formula	space group	system	functional	remark	calculated bandgap energy [eV]	experimental value
ordered Hg$_{0.5}$Zn$_{0.5}$S	P3m1	under 6 GPa pressure	DFT (LDA)	-	0.00	-
ScGe$_2$SbS$_5$	P3m1	-	HSEsol	-	1.05	-
ordered Ge$_{0.5}$Si$_{0.5}$C	P3m1	-	DFT-PBEsol	-	1.59	-
zinc-blende BeSe	F-43m	-	hybrid DFT (HSE06)	-	3.52	band gap = 4.2 eV
Fe$_3$Mn	P4/mmm	-2% isotropic strain within the (110) plane	DFT-PBE	-	0.00	-
tetragonal perovskite barium metatitanate	-	-	DFT-PBEsol	-	1.76	band gap = 3.1 eV (undoped, approximate)
VTiSi$_2$	Pmm2	-	DFT (LDA)	-	0.00	-
ordered Ge$_{0.625}$Si$_{0.375}$	P3m1	-1% [11-20] uniaxial strain	hybrid DFT (HSE06)	doubtful: the step to a band edge, which was taken from another method's bands, may not hold here	0.78	-
tellurium (Te)	Pm-3m	initial space group: Pmma	r²SCAN+D3(BJ)	-	0.00	Te (P3121): band gap = 0.32 eV (298 K)
delta-molybdenum mononitride	P6$_3$mc	-3% [0001] uniaxial strain	DFT-PBE	-	0.00	unstrained MoN (P63mc): band gap = 0 eV (a metal, no gap)
K3MoCl6	Fm-3m	-	AM05	-	1.23	-
Al$_2$YInN$_4$	P-42m	+1.5% biaxial (110) strain at constant perpendicular cell length	DFT-PBEsol	-	1.12	-
Rh2O3(II)-type diindium trioxide	-	-	HSE06@PBE	-	2.17	In2O3 (phase not stated): optical gap = 3.7 eV (direct)
Na2PbO2	C2/c	-	DFT (r2SCAN)	-	2.24	-
TiZrCa$_2$O$_6$	I4/m	lattice fixed to that of Sr$_2$ZrTiO$_6$	DFT-PBEsol	-	2.76	-
GaIn$_2$Se$_3$	C2/m	-4.5% biaxial (001) strain at constant perpendicular cell length	HSE06@PBE	-	1.56	-